| Compound | Symmetry | Case | Theory | Calculated E_gap [eV] | experimental value |
|---|---|---|---|---|---|
| Al4PN3 | R3m | - | DFT-PBEsol | 0.00 | - |
| NbAs | P-6m2 | - | PBEsol+SOC | 0.00 | NbAs (I41md): band gap 0 eV (a metal, no gap) |
| Al2Li3 | R-3m, No. 166 | in the unit cell of Li3In2 | DFT-PBE | 0.00 | - |
| hafnia | P3221, No. 154 | - | DFT-PBEsol | 4.54 | HfO2 (phase not stated): band gap 5.8 eV (approximate value) |